DFT results

r²SCAN run on rhombohedral Ti₉Pt₂C₈ in R3̄m, No. 166 finished: formation energy = -0.94 eV/atom
r²SCAN run on rhombohedral Mg₂Zr₅Ta₂N₁₀ in R3̄m, No. 166 finished: density = 7.39 g/cm³, energy above competing phases = 91 meV/atom, cohesive energy = 6.61 eV/atom, states at Fermi level = 0.16 per eV per atom
r²SCAN run on tetragonal Fe₃Pd in P4/mmm, No. 123 finished: bulk modulus = 179 GPa
r²SCAN run on (001)-oriented monoclinic CaLaCu₄ surface in C2/m, No. 12 finished: surface energy = 0.84 J/m2
r2SCAN+rVV10 run on tetragonal Rb₈Hg₄AlVSi₂Te₁₆ in P4̄2m, No. 111, interstitial copper atom finished: binding energy of one added Cu atom = 0.19 eV, volume that one added Cu atom takes up = 12.4 Å³, change of the cell's net moment with one Cu atom added = 1 μB
r2SCAN+D4 run on hexagonal Hf₂N₃H₂ in P6₃/mmc, No. 194 (remark: the magnetic order is undecided) finished: largest atomic moment = 0.09 μB, magnetisation = 0.09 T, size of the spin polarisation at Fermi level = 1 %
r²SCAN run on orthorhombic La₃Ni₂Cu₉ in Immm, No. 71 finished: volume = 16.5 Å³/atom
r²SCAN run on rhombohedral Li₂MgHf₂N₄ in R3̄m, No. 166 finished: density = 7.96 g/cm³, cohesive energy = 5.60 eV/atom
G0W0 with spin-orbit coupling run on beta-potassium bismuth sulfide finished: calculated band gap = 1.78 eV; vs experimental value: optical gap = 1.55 eV (at room temperature, by diffuse reflectance, on a powder)
r²SCAN run on alpha-manganese arsenide in P6₃/mmc, No. 194, elements: metals (remark: another defect is cheaper) finished: energy of the cheapest swap of two unlike atoms = 4.13 eV
the study of adsorption in HSE06 (starting from r2SCAN's structures) run on (0001)-oriented trigonal Hf₃C₂P₂ surface in P3̄m1, No. 164 finished: adsorption energy of H by HSE06 = -0.36 eV
r2SCAN+rVV10 run on (110)-oriented tetragonal PbHf₂O₆ surface in P4₂/mnm, No. 136 finished: surface energy = 1.36 J/m2
HSE run on tetragonal MgZnSiO₄ in P4₁22, No. 91 finished: calculated least direct gap = 5.82 eV, density = 4.53 g/cm³, energy above competing phases = 71 meV/atom
r²SCAN run on cubic Ce₂Rh₂O₇ in Fd3̄m, No. 227 finished: density = 7.36 g/cm³, energy above competing phases = 75 meV/atom, cohesive energy = 5.88 eV/atom
r²SCAN run on rhombohedral Ca₇MnHf₆N₁₄ in R3̄, No. 148 finished: density = 7.46 g/cm³, energy above competing phases = 29 meV/atom, cohesive energy = 6.05 eV/atom
r²SCAN run on tetragonal Mn₇Si₁₂ in I4₁22, No. 98 finished: volume = 11.8 Å³/atom